Computed values

KGaSnSe4 (space group I222) by SCAN → formation energy from the elements -0.78 eV/atom
K3Nb2AsSe11 (space group Cc) by r²SCAN+rVV10 → formation energy from the elements -0.85 eV/atom
K2Te (space group Fm-3m) by BLYP → formation energy from the elements -1.17 eV/atom
Heusler Co2MnSi (space group Fm-3m) by DFT (r2SCAN) → formation energy from the elements -0.49 eV/atom; vs experiment: formation enthalpy -169 kJ/mol (at 298 K, by direct synthesis calorimetry)
ErVO4 (space group I4_1/amd) by LAK → formation energy from the elements -3.33 eV/atom
beta-KBH4 by DFT (PBE) → formation energy from the elements -0.40 eV/atom; vs experiment: KBH4 (Fm-3m): formation enthalpy -54.4 kcal/mol (298 K, solution calorimetry)
rock-salt GdN by DFT (PBE) → formation energy from the elements -1.56 eV/atom; vs experiment: formation enthalpy -331 kJ/mol (rock salt)
Cs3Bi2I6Cl3 (space group P-3m1) by r²SCAN, corrected for spin-orbit coupling → formation energy from the elements -1.26 eV/atom
Li2BeF4 (space group R-3) by MS2 → formation energy from the elements -3.09 eV/atom; vs experiment: formation enthalpy -2272.7 kJ/mol (hexagonal, 298 K)
sulvanite (Cu3VS4) by revTPSS → formation energy from the elements -0.51 eV/atom
monoclinic Cu6Sn5 by hybrid DFT (HSE06) → formation energy from the elements -0.02 eV/atom; vs experiment: formation enthalpy -77.4 kJ/mol (η', 298 K)
cubic CsPbCl3 (space group Pm-3m) by HSEsol → formation energy from the elements -1.61 eV/atom
calcite-type FeCO3 by r²SCAN+D4 → formation energy from the elements -1.48 eV/atom; vs experiment: formation enthalpy -737 kJ/mol (siderite, 298 K)
LuAg2 (space group I4/mmm) by DFT (LDA) → formation energy from the elements -0.36 eV/atom
Zn2In2S5 (space group R3m) by DFT (r2SCAN) → formation energy from the elements -0.79 eV/atom
chalcopyrite AgFeSe2 by HSE06+D3 → formation energy from the elements -0.38 eV/atom
NaMnF3 (space group Pnma) by BEEF-vdW → formation energy from the elements -2.74 eV/atom
spinel Sn3N4 (space group Fd-3m) by optB86b-vdW → formation energy from the elements 0.06 eV/atom
Li2PbGeS4 (space group I-42m) by B3LYP → formation energy from the elements -0.96 eV/atom
L12 Fe3Pt by PBE+D3 → formation energy from the elements -0.04 eV/atom
RhPb (space group P6/mmm) by DFT (r2SCAN) → formation energy from the elements -0.13 eV/atom; vs experiment: formation enthalpy -33 kJ/mol (high-temperature direct synthesis calorimetry)
AuI (space group P4_2/ncm) by DFT (r2SCAN) → formation energy from the elements -0.09 eV/atom; vs experiment: formation enthalpy 0 eV/atom (powder, 298.15 K, evaluated thermochemical table)
D023 ZrAl3 (space group I4/mmm) by MACE-MPA-0 (a learned potential that was trained on PBE), at its own relaxed structure and not DFT's → formation energy from the elements -0.48 eV/atom; vs experiment: formation enthalpy -196 kJ/mol (Knudsen effusion)
Ba2YCu4O8 (Y124) by DFT (LDA) → formation energy from the elements -1.98 eV/atom
Mn3Si (space group Fm-3m) by BLYP → formation energy from the elements -0.15 eV/atom; vs experiment: formation enthalpy -137 kJ/mol (298 K)
orthorhombic CaTa2O6 by r²SCAN, corrected for spin-orbit coupling → formation energy from the elements -3.29 eV/atom
Tl2BiP2S7 (space group C2/c) by r²SCAN+D3 (remark: D3 may have made this false) → formation energy from the elements -0.48 eV/atom
NaSi3BO8 (space group P-1) by LAK → formation energy from the elements -2.85 eV/atom
AlB2-type ThSi2 by vdW-DF-cx → formation energy from the elements -0.66 eV/atom; vs experiment: formation enthalpy -174.1 kJ/mol (hexagonal, 298 K)
Sn2Ta2O7 (space group Fd-3m) by hybrid DFT (HSE06) → formation energy from the elements -2.21 eV/atom
ferroelectric LiNbO3 (space group R3c) by optB88-vdW → formation energy from the elements -2.83 eV/atom; vs experiment: formation enthalpy -1342 kJ/mol (rhombohedral, powder, 298 K, oxide melt solution calorimetry with thermochemical cycle)
Pd2Ga (space group Pnma) by BEEF-vdW, with its ensemble's spread → formation energy from the elements -0.60 eV/atom; vs experiment: formation enthalpy -193.2 kJ/mol (powder, direct synthesis calorimetry)